Simulation summary

[DFT (PBEsol)] Co7Ni2Cu (space group P3m1), at 4 GPa: volume = 10.3 Å³ per atom
[DFT (PBEsol)] Hf6GaAl (space group P-6m2): volume = 19.5 Å³ per atom
[HSE06 hybrid DFT] PbNa2GeO4 (space group I222): volume = 14.0 Å³ per atom
[vdW-DF3-opt2] Ta2CrAg (space group P4/mmm): volume = 16.2 Å³ per atom
[DFT (PBEsol)] NaNbTe2 (space group P-6m2): volume = 24.7 Å³ per atom
[HSE06 hybrid DFT] BaSrPBr (space group R3m): volume = 34.8 Å³ per atom
[PET-OMat-S (machine-learned potential)] Hf4NbMoN6 (space group Amm2): volume = 11.3 Å³ per atom
[MACE-MPA-0 (machine-learned potential)] α-molybdenum monoboride: volume = 10.4 Å³ per atom [expt.: volume = 10.23 Å³/atom (diffraction)]